Crystal & Symmetry & Case & Functional & Calculated electronic band gap [eV] & experimental value \\
\hline
AlAgSiO$_{4}$ & No. 82 & - & DFT-HSE06 & 3.90 & - \\
AlTi$_{3}$N & No. 221 & under biaxial strain of -1.5% in the (111) plane & DFT-HSE06 & 0.00 & - \\
InBa$_{2}$P$_{2}$ & No. 36 & under biaxial strain of +1.5% in the (001) plane & DFT-HSE06 & 0.00 & - \\
AlBN$_{2}$ & No. 39 & - & rSCAN & 2.82 & - \\
nickel & No. 223 & - & DFT-HSE06 & 0.00 & Ni (Fm-3m): band gap = 0 eV (a metal, no gap) \\
selenium & No. 20 & uniaxial strain ∥ [100]: -0.5% & evGW0@r²SCAN & 1.75 & unstrained Se (hexagonal selenium, P3121): band gap = 1.8 eV (quoted experimental value) \\
WMoTa$_{2}$Si$_{2}$C$_{6}$ & No. 8 & under biaxial strain of -1.2% in the (001) plane & DFT-HSE06 & 0.00 & - \\
Cd$_{2}$PbSeTe$_{2}$ & No. 8 & - & DFT-HSE06 & 1.93 & - \\
C$_{6}$H$_{8}$N$_{10}$O$_{10}$ & No. 2 & under biaxial strain of -0.5% in the (001) plane & r²SCAN+D3(BJ) & 2.59 & - \\
MgCo2B2 & I4/mmm & - & PBEsol+DMFT & 0.00 & - \\
ordered Si$_{1.5}$Sn$_{0.5}$C & No. 156 & (0001) biaxial strain, ε$_{∥}$ = +1.5%, ε$_{⊥}$ = 0 & DFT-HSE06 & 0.00 & - \\
In$_{4}$CO$_{4}$ & No. 36 & - & HSE06@PBE & 2.25 & - \\
germanium diselenide & No. 92 & - & DFT-HSE06 & 1.87 & GeSe2 (amorphous): optical gap = 2.18 eV (298 K, Tauc gap) \\
ordered Zr$_{2}$Zn$_{0.5}$Cd$_{0.5}$ & No. 129 & - & DFT-PBEsol & 0.00 & - \\
open-framework silicon (Si24) & No. 63 & uniaxial strain ∥ [001]: +0.8% & DFT-HSE06 & 1.07 & unstrained Si (Cmcm): band gap = 1.29 eV (powder, optical absorption edge) \\
Al$_{6}$Zn$_{6}$LuY$_{2}$ & No. 69 & - & HISS & 0.00 & - \\
FeCdSn5 & Ama2 & - & DFT-r2SCAN & 0.00 & - \\
BaCu2Se2 & Pnma & +2.4% biaxial strain in the (001) plane, other dimensions held & M06-HF & 6.97 & unstrained BaCu2Se2 (Pnma): band gap = 1.63 eV (diffuse reflectance) \\
Al$_{4}$AgPt$_{2}$Ru & No. 47 & - & DFT-HSE06 & 0.00 & - \\
Kr & P63/mmc & - & HSEsol & 8.62 & Kr (solid): band gap = 11.6 eV (direct) \\
ZrPt5Co2 & I4/mmm & spins alternating (110) planes & DFT-HSE06 & 0.00 & - \\
americium(II) iodide & No. 14 & - & DFT-HSE06 & 1.84 & - \\
MnNiSrGe$_{2}$ & No. 119 & under biaxial strain of -0.5% in the (110) plane & PBEsol+DMFT & 0.00 & - \\
V$_{2}$LuLaO$_{8}$ & No. 119 & under biaxial strain of -2.4% in the (100) plane & v2-sregTM & 3.09 & - \\